DFT results

Within HSE06, NbAs (I4$_1$md) (-2.4% (100) biaxial strain) is found to have a V/N of 16.8 Å³/atom. When unstrained NbAs (I41md) is measured, the volume is 17.39 Å³/atom (diffraction). MnRh$_2$Al$_3$ (P4/mmm) (+1% (110) biaxial strain) was studied in LDA, where its electronic DOS in a window of about ±0.2 eV centered on the Fermi energy equals 0.360 states/eV per atom, its spin polarization around the Fermi energy equals -7.81 % and its largest atomic spin magnetic moment equals 2.163 μ_B. Within rVV10, Sc$_2$GeO$_4$ (R$\bar{3}$m) (remark: without LO-TO splitting) is found to have a highest Γ-point phonon frequency of 556 cm⁻¹. Within DD-RSH-CAM, MgVAsO$_2$F$_8$ (Cm) is found to have a theoretical band gap of 8.03 eV. NaBGeO$_4$ (I$\bar{4}$) was studied in PBEsol (remark: doubtful), where its hole conductivity effective mass (directional harmonic mean) equals 2.542 mₑ. MnGaGe (P4/nmm) (-1.2% (100) biaxial strain) was studied in HISS, where its net spin moment equals 1.34 μB per atom. In the lab, unstrained MnGaGe (Cu2Sb type, P4/nmm) shows a saturation moment per atom of 0.553 μB. Within PBEsol, ordered Mg$_{0.4}$Cd$_{0.2}$Zn$_{0.4}$S (I$\bar{4}$m2) is found to have a c$_{13}$ of 56.85 GPa, a c$_{33}$ of 86.03 GPa, a c$_{44}$ of 30.29 GPa, a ν (Hill average) of 0.346, a polycrystalline P-wave velocity of 5.251 km s⁻¹ and a polycrystalline shear wave velocity of 2.546 km s⁻¹. Ba$_2$ZrSnO$_6$ (Fm$\bar{3}$m) was studied in MACE-MPA-0 (machine-learned potential), where its ΔE$_f$ equals -2.88 eV per atom.